First-principles data

Ge2SnSiO8 [Pmmm], uniaxial strain ∥ [001]: +2%; evGW0@PBEsol; calculated band gap 3.9 eV
Cs2PdO2 [Immm]; CAM-B3LYP; calculated band gap 5.9 eV
NaBaTiBiO6 [F-43m], +1% biaxial strain in the (001) plane, other dimensions held; r2SCAN (remark: doubtful: two programs disagree under PBEsol); calculated band gap 1.0 eV
AlB7P6As2 [P3m1]; SCAN; calculated band gap 0.0 eV
Ga3B2SbN3As3 [P31m], at 4.5 GPa; LDA; calculated band gap 0.0 eV
Zr2W3TiC6 [P4mm], at the lattice parameters of Ta2W3TiC6; PBEsol; calculated band gap 0.0 eV
Ta4Ni [I4/m]; HSEsol; calculated band gap 0.0 eV
Ce3Ni2B2N3 [I4/mmm]; HSE06; calculated band gap 0.0 eV
Sr2SnF8 [C2/m]; HSE06; calculated band gap 6.7 eV
V5Ru4Pt [P4/mmm], at the lattice parameters of V5Ru4Co; r2SCAN; calculated band gap 0.0 eV
cubic potassium hexabromotellurate(IV), uniaxially strained by -3% along [001], zero transverse strain; r2SCAN; calculated band gap 1.9 eV [experimental value: unstrained K2TeBr6 (P21/c): optical gap = 2.17 eV (optical)]
33R-SiC [R3m], +2.4% biaxial strain in the (10-10) plane, other dimensions held; r2SCAN; calculated band gap 2.1 eV [experimental value: unstrained SiC (33R, R3m): band gap = 3.0 eV]
Cd2Hg2ZnSe3S2 [Cm], +2% biaxial strain in the (100) plane; GW (G0W0@r²SCAN); calculated band gap 0.8 eV
anatase TiO2 [I41/amd], +2% biaxial strain in the (001) plane, other dimensions held; r2SCAN; calculated band gap 2.4 eV [experimental value: unstrained TiO2 (anatase, I41/amd): band gap = 3.2 eV]
Al4Se3S [P3m1]; HSE06@PBE; calculated band gap 2.0 eV
Co3Ni4 [R3], +3% shear strain between [1-100] and [0001]; PBEsol+DMFT; calculated band gap 0.0 eV
In5Br4I [C2/m], +2.4% shear strain between [001] and [010]; GLLB-SC; calculated band gap 2.3 eV
AgCuIn2Se4 [I-42m]; HSEsol; calculated band gap 0.5 eV [experimental value: AgCuIn2Se4 (alloy, I-42d): band gap = 1.09 eV (film, 300 K, optical transmission)]
ZrPt2Se5Te [Cm]; optB88-vdW; calculated band gap 0.4 eV
tetragonal tungsten bronze K2LaNb5O15 [P4/mbm], -3.6% biaxial (001) strain at constant perpendicular cell length; DD-PBE0; calculated band gap 3.6 eV
LiCuSO4 [I-4]; HSE06; calculated band gap 3.9 eV
PbHgZnSe3 [P3m1]; r2SCAN; calculated band gap 0.9 eV
LN-type zinc metatitanate, shear strain of +1.5% between the [0001] and [1-100] directions; HSE06; calculated band gap 4.6 eV [experimental value: unstrained ZnTiO3 (R-3): band gap = 3.1 eV]
trirutile-type magnesium ditantalate; DSH; calculated band gap 5.3 eV [experimental value: band gap = 4.28 eV (absorption edge in optical transmission)]